Calculations on NbAu6Ga (P4/mmm) with BEEF-vdW yield a calculated band-gap energy of 0.00 eV.
With PET-OMat-S+D3(BJ) (machine-learned potential), we obtain for HgP₂ (#33) a Hill-averaged shear modulus GH of 28.50 GPa, an aggregate Young's modulus Y (VRH) of 74.13 GPa, a Poisson's ratio (Hill) of 0.301, a polycrystalline longitudinal sound velocity of 3.961 km/s, a S-wave velocity of the polycrystalline material of 2.115 km/s and an elastic Debye temperature θD of 248.0 K.
With vdW-DF-cx, we obtain for Fe₃Co₂ (#69) a net magnetization of 2.16 μB/atom.
Calculations on SrScIr₄ (#216) with DFT (PBEsol) yield a crystallographic density Dx of 14.29 g cm⁻³, an average nearest-neighbour interatomic distance of 2.793 Å, an a-axis lattice constant of 7.483 Å and a mean distance between the scandium site and the 16 closest atoms of 3.136 Å.
Calculations on RuPt₃ (#47) with DFT (PBEsol) yield a mean atomic volume of 14.6 Å^3/atom.
Calculations on MgCd₂SeSTe (#8) with PET-OMat-S+D3(BJ) (machine-learned potential) yield a bulk modulus B0 of 48 GPa.
With DFT (PBEsol), we obtain for SrGe₂S₃ (#164) a harmonic mean of the directional hole effective masses of 0.254 m_0, a Hill-averaged shear modulus GH of 41.32 GPa, an aggregate Young's modulus Y (VRH) of 102.2 GPa, an elastic stiffness constant C11 of 113.3 GPa and an elastic stiffness constant C12 of 29.31 GPa.
Calculations on Y₃InO (#221) with DFT (r2SCAN) yield a bulk modulus B0 of 87 GPa.
When Te3SeO8 (P-1) is measured, the volume is 14.64 Å³/atom (diffraction). With HSE06+D3(BJ), we obtain for Te₃SeO₈ (#40) a mean atomic volume of 15.3 Å^3/atom.
Calculations on Pb₃Sn₃SeS₅ (#8) with hybrid DFT (HSE06) yield a calculated band-gap energy of 0.97 eV.
With DFT (PBEsol), we obtain for CaMg₂Cu₂ (#139) a formation enthalpy of -0.06 eV/atom.
With DFT (PBEsol), we obtain for HgCd₃S₂Se₂ (#25) a Hill-averaged shear modulus GH of 15.92 GPa, an aggregate Young's modulus Y (VRH) of 43.63 GPa, a Poisson's ratio (Hill) of 0.371, a polycrystalline longitudinal sound velocity of 3.609 km/s and a S-wave velocity of the polycrystalline material of 1.636 km/s.